Formula & Space group & Case & Method & Remark & Result & measured \\
\hline
KBi2 & I41/amd & Sr substituting for K, under +3.6% of biaxial strain in the (001) plane, 1 in 8 & PBEsol & - & a-axis lattice constant 6.922 Å; cell length c 9.001 Å; mean dopant–neighbour distance over the 16 closest atoms 3.977 Å; relative change in volume per atom -0.957 % & - \\
Al$_{2}$O$_{3}$ & No. 148 & neutral V$_{O}$, simulation box of 40 atoms & PBE+D3 & - & calculated largest gap near E$_{F}$ 3.860 eV; calculated highest occupied to lowest unoccupied eigenvalue gap 3.860 eV & undoped Al2O3 (α, R-3c): band gap 8.8 eV (300 K) \\
3R-S$_{2}$W & - & two-dimensional (2D) nanosheet, 5 ML & PBE & doubtful & IP 4.8 eV & S2W (R3m): ionisation energy 5.74 eV (film, 1 layer) \\
CaF$_{4}$Mg & No. 123 & - & PBE & - & volume per atom 12 Å^3/atom & - \\
N$_{3}$Nb$_{2}$ & No. 164 & (10$\bar{1}$0) surface plane, 5.2 Å thin film & r²SCAN & - & surface energy γ 2.0 J/m^2 & - \\
ordered Ga$_{0.8}$Al$_{0.2}$P & No. 82 & - & PBEsol & doubtful: it includes the strain energy of another functional's geometry & heat of formation -0.4 eV per atom & - \\
As$_{3}$GaIn$_{2}$ & No. 156 & (11$\bar{2}$0) surface plane, 6.3 Å thin film & PBE+D3 & - & electron affinity (EA) 4.5 eV & - \\
tetragonal GeO$_{2}$ & - & In$_{Ge}$, 1 of 8 replaced & PBEsol & - & calculated largest gap near E$_{F}$ 1.439 eV; calculated highest occupied to lowest unoccupied eigenvalue gap 0.000 eV & undoped GeO2 (rutile, P42/mnm): band gap 4.68 eV (10 K, optical absorption) \\
InGaAlAs3 & P3m1 & - & PBE+D3(BJ) & doubtful: it includes the strain energy of another functional's geometry & heat of formation -0.3 eV per atom & - \\
ReMo$_{3}$S$_{8}$ & - & sheet & rev-vdW-DF2 & - & heat of formation -0.8 eV per atom & - \\
CrSi$_{6}$Ta$_{2}$ & No. 21 & (001) surface plane, 12.9 Å thin film & PBEsol & doubtful & workfunction 3.9 eV & - \\
O$_{3}$W & No. 221 & neutral V$_{W}$, simulation box of 32 atoms & PBEsol & doubtful & largest local magnetic moment (spin contribution) 0.513 Bohr magnetons & - \\
Al$_{4}$N$_{6}$ScY & No. 8 & C$_{N}$ (next to 2 Al), 16.7% C substitution & rSCAN & - & net spin magnetisation per cell 1 Bohr magnetons; largest local magnetic moment (spin contribution) 0.223 Bohr magnetons & - \\
BiTeI & P63mc & - & PBEsol+D3 & - & m$_{h}$* (harmonic average over directions) 0.710 mₑ & - \\
PbS$_{2}$Ta & No. 194 & - & PBEsol & - & mean density of states in a window of roughly ±0.4 eV centred on E$_{F}$ 0.326 states/eV per atom & - \\
ordered CdSe$_{0.5}$Te$_{0.5}$ & No. 160 & (11$\bar{2}$0) surface plane, 4.5 Å thin film & PBE & - & IP 5.5 eV & - \\
Al$_{4}$Cu$_{3}$Ni & No. 47 & neutral V$_{Cu}$ (14-fold site), simulation box of 32 atoms & RPBE & - & mean density of states in a window of roughly ±0.4 eV centred on E$_{F}$ 0.219 states/eV per atom & - \\
orthorhombic GeN$_{2}$Zn & - & (100) surface plane, 13.5 Å thin film & HSE06@PBE & - & calculated minimum vertical band gap 2.419 eV & bulk GeN2Zn (Pna21): band gap 3.2 eV (powder, diffuse reflectance at room temperature) \\
CuSnO2 & P4mm & sheet, 1 layer & PBE+D3(BJ) & - & heat of formation -0.7 eV per atom & - \\
spinel CdIn$_{2}$O$_{4}$ & No. 227 & neutral V$_{Cd}$, 28-atom simulation cell, with respect to the elemental phases & SevenNet-0 (machine-learned potential) & - & E$_{form}$ 5.0 eV & - \\
ordered In$_{0.75}$Ga$_{0.25}$P & No. 6 & - & r²SCAN & - & a-axis lattice constant 6.721 Å; unit cell dimension b 4.082 Å; cell length c 7.088 Å; calculated density 4.595 g/cm³; mean distance to the closest neighbouring atom 2.461 Å; angle between the a and c axes of the conventional cell 90.01 degrees & - \\
fcc Ir & Fm-3m & neutral C interstitial, 27-atom cell, from the pure elements & PET-OMat-S (machine-learned potential) & - & E$_{form}$ 2.3 eV & - \\
Cd$_{2}$Hg$_{3}$SeTe$_{4}$ & No. 44 & - & PBE & - & Voigt–Reuss–Hill shear modulus 12.75 GPa; Young's modulus (Voigt–Reuss–Hill average) 34.16 GPa; Hill-averaged Poisson ratio 0.339; longitudinal sound speed in the polycrystalline material 2.827 km/s; polycrystalline transverse sound velocity 1.394 km/s; Debye temperature Θ$_{D}$ from the average sound velocity 141.3 K & - \\
InMo$_{3}$Te$_{3}$ & No. 176 & (0001) surface plane, 6.8 Å thin film & PBEsol & - & workfunction 4.3 eV & - \\